Crystal, Symmetry, Case, Functional, Remark, Theoretical band gap [eV], expt.
BaCo2As2, #69, -, PBEsol+SOC, -, 0.0, "BaCo2As2 (I4/mmm): band gap 0 eV (a metal, no gap)"
Ba2As, I4/mmm, +1.5% biaxial strain in the (100) plane, GGA-PBEsol, -, 0.0, -
CsH2PO3S, #8, -, HSE, -, 5.9, -
Ba2Nb2O7, #12, +3% axial strain in the [010] direction, GGA-PBEsol, -, 4.3, -
Mg3ZnSi2O8, #8, -, HSE, -, 5.7, -
TaRhNiMn, I-4m2, -, MN15-L, -, 0.0, -
CuAuAl2S4, #82, -, M06-2X, -, 5.3, -
Cd3ZnSTe3, #38, -, HSE, -, 0.9, -
orthorhombic LaScO3, -, +2.4% axial strain in the [010] direction, HSE, -, 5.9, unstrained LaScO3 (Pnma): band gap 6.0 eV (onset of optical conductivity)
NbN, #109, biaxially strained by -1.2% in the (001) plane, PBEsol+DMFT, -, 0.5, "unstrained NbN (δ, cubic, Fm-3m): band gap 0 eV (a metal, no gap)"
ZrPdAl, #74, -, HSE, -, 0.0, -
SrMgPtGe2, #119, biaxially strained by +0.75% in the (001) plane, HSE12, -, 0.0, -
tetragonal ErSi2, -, -, HSE, doubtful: it relaxed to a cell whose proportions differ from the given one's by over 8%, 0.0, -
NbPtAl2, P4/mmm, -1.5% uniaxial strain along [001], LDA, -, 0.0, -
YCu3Ge, #99, -, HSE, -, 0.0, -
LiTiPdGa, F-43m, -, WC, -, 0.8, -
LaYMo2B2N2, #99, -, HSE, -, 0.0, -
AlNbO4, I41md, on the lattice of GaNbO4, HSE, -, 3.6, -
WPd2, Immm, -, TM, -, 0.0, -
KCuCl2, #166, biaxially strained by -1% in the (0001) plane, HSE, -, 4.8, -
ZnPbHgSnS4, #25, -, rSCAN, -, 0.0, -
Sc3InGaN5, #44, -, MN12-SX, -, 2.4, -
NaCl-type HgSe, -, -, TASK, -, 0.0, HgSe (F-43m): band gap 0.0 eV (zero-gap material)
NaAlPH, P63mc, at 5 GPa, r2SCAN0, -, 3.9, -
GaAl2N3, I-4m2, +2.4% uniaxial strain along [100], GLLB-SC, -, 4.9, "GaAl2N3 (alloy, P63mc): band gap 4.87 eV (film, optical transmittance and reflectance)"
La2NiIr, #8, -, HSE12, -, 0.0, -
Hf3CuZn2, P4/mmm, -, WC, -, 0.0, -
Ag4In, C2/m, -, HSE, -, 0.0, -
CsZnTlF4, I4mm, +3% uniaxial strain along [001], HISS+SOC, -, 5.7, -
Hf3Se5Te, #156, -, HSE06+D3(BJ), -, 0.0, -
Pb3HgSe3Te, #160, -, HSE, -, 0.7, -
Ta3Nb2Bi, Cmmm, -, GGA-PBEsol, -, 0.0, -